Q: What does revTPSS give for IrAgCu2 (P2/m) (remark: doubtful: it includes the strain energy of another functional's geometry)?
A: The heat of formation is 0.24 eV per atom.

Task: estimate the DFT (r2SCAN) result for V3Si (Pm-3m, No. 221).
Answer: heat of formation -0.37 eV per atom
As measured, V3Si (Pm-3n) has a formation enthalpy of -186 kJ/mol.

Task: estimate the DFT (r2SCAN) result for Pb2SeTe (P-3m1, No. 164).
Answer: heat of formation -0.45 eV per atom

Task: estimate the PET-OMat-S (machine-learned potential) result for K3Rh3TeSe5 (Cm, No. 8).
Answer: heat of formation -0.68 eV per atom

Q: What does DFT (r2SCAN) give for In2Al2P3Sb (Pmm2, No. 25)?
A: The heat of formation is -0.42 eV per atom.

Q: What does r²SCAN+rVV10 give for RuNi (P-3m1, No. 164)?
A: The heat of formation is 0.14 eV per atom.

Q: What does PET-OMat-S (machine-learned potential) give for BaAu2As2 (P2_1/m, No. 11)?
A: The heat of formation is -0.56 eV per atom.

Q: What does r²SCAN+D3(BJ)+SOC give for ScPt2 (I4/mmm)?
A: The heat of formation is -0.94 eV per atom.

Q: What does PET-MAD-S 1.6+D3(BJ) (machine-learned potential) give for SrNbOsGa (F-43m, No. 216)?
A: The heat of formation is 0.30 eV per atom.

Q: What does N12 give for Tl4SbAsBi2 (I-4, No. 82)?
A: The heat of formation is 0.23 eV per atom.

Q: What does DFT-PBEsol give for K2TeBr4I2 (I4/m, No. 87)?
A: The heat of formation is -1.10 eV per atom.

Q: What does HSE06+D3(BJ) give for Ga4Al4TeSe7 (P3m1, No. 156)?
A: The heat of formation is -0.68 eV per atom.

Q: What does DFT (r2SCAN) give for CsRbZn2P2 (P-3m1, No. 164)?
A: The heat of formation is -0.54 eV per atom.

Q: What does N12 give for Pd4ZnCuAl2 (Cmmm, No. 65)?
A: The heat of formation is -0.67 eV per atom.

Q: What does DFT-PBEsol give for Sr3SeTe2 (P-3m1, No. 164)?
A: The heat of formation is -1.84 eV per atom.

Q: What does DFT (LDA) give for InY2Ag (P4/mmm, No. 123)?
A: The heat of formation is -0.50 eV per atom.

Q: What does LAK give for Ga2BAlN3P (Pm, No. 6) (remark: doubtful: it includes the strain energy of another functional's geometry)?
A: The heat of formation is -0.73 eV per atom.

Task: estimate the SevenNet-0 (machine-learned potential) result for CuPd2In3 (P-3m1, No. 164).
Answer: heat of formation -0.32 eV per atom

Q: What does DFT (r2SCAN) give for K2HSI (P21/m)?
A: The heat of formation is -1.28 eV per atom.

Task: estimate the DFT (r2SCAN) result for InNbO4 (Cmmm, No. 65).
Answer: heat of formation -2.50 eV per atom

Q: What does hybrid DFT (HSE06) give for NbSb4 (C2/c, No. 15)?
A: The heat of formation is 0.00 eV per atom.

Q: What does r²SCAN+SOC give for Ba2Zn4Al2SiGe (Amm2, No. 38)?
A: The heat of formation is -0.33 eV per atom.

Q: What does DFT (r2SCAN) give for RbCsAg3AuAs2 (Cm)?
A: The heat of formation is -0.26 eV per atom.

Q: What does DFT (LDA) give for WNi2 (Cmcm, No. 63)?
A: The heat of formation is -0.13 eV per atom.